{"compound": "magnesium indium sulfide (Mg3In2S6)", "space_group": "R3, rhombohedral", "method": "HSE06 hybrid DFT", "calculated minimum direct band gap [eV]": 2.69, "calculated E_g^SOC [eV]": 2.69}
{"compound": "indium hafnium oxide (In2HfO5)", "space_group": "Pnma, orthorhombic", "method": "HSE06 hybrid DFT", "calculated minimum direct band gap [eV]": 3.17}
{"compound": "zinc vanadium oxide (Zn4V2O9)", "space_group": "P2_1, monoclinic", "method": "HSE06 hybrid DFT", "calculated minimum direct band gap [eV]": 4.01}
{"compound": "lithium neodymium sulfide (LiNdS2)", "space_group": "I4_1/amd, tetragonal", "method": "r2SCAN+rVV10", "remark": "4f levels left out", "calculated minimum direct band gap [eV]": 2.22}
{"compound": "Li2BaSnS4", "space_group": "I-42m", "method": "r2SCAN meta-GGA", "calculated minimum direct band gap [eV]": 2.93, "lab value": "band gap = 3.07 eV (powder)"}
{"compound": "lutetium indium oxide (LuInO3)", "space_group": "Ibca, orthorhombic", "method": "HSE06 hybrid DFT", "calculated minimum direct band gap [eV]": 3.64}
{"compound": "CuSeO3 (cupric selenite)", "space_group": "P-1, triclinic", "method": "r2SCAN meta-GGA", "calculated minimum direct band gap [eV]": 1.03}
{"compound": "spinel magnesium gallium oxide", "space_group": "Fd-3m, cubic", "method": "r2SCAN meta-GGA", "calculated minimum direct band gap [eV]": 4.11}